First-principles data

the barium lead ruthenium oxide BaPbRu2O6 in No. 123 was studied in DFT (PBE), where its formation energy equals -1.3 eV/atom.

Within DFT (PBEsol), Al2GeSiO7 in No. 8 is found to have a formation energy of -2.6 eV/atom.

Within r2SCAN+D3(BJ), InKH2O2 in No. 5 (remark: doubtful: it includes the strain energy of another functional's geometry) is found to have a formation energy of -1.2 eV/atom.

Within SevenNet-0 (machine-learned potential), the Mg-Ag compound MgAg in No. 156 is found to have a formation energy of -0.1 eV/atom. Experimentally, MgAg (Pm-3m) has a formation enthalpy of -36.9 kJ/mol (at 273 K, by solution calorimetry).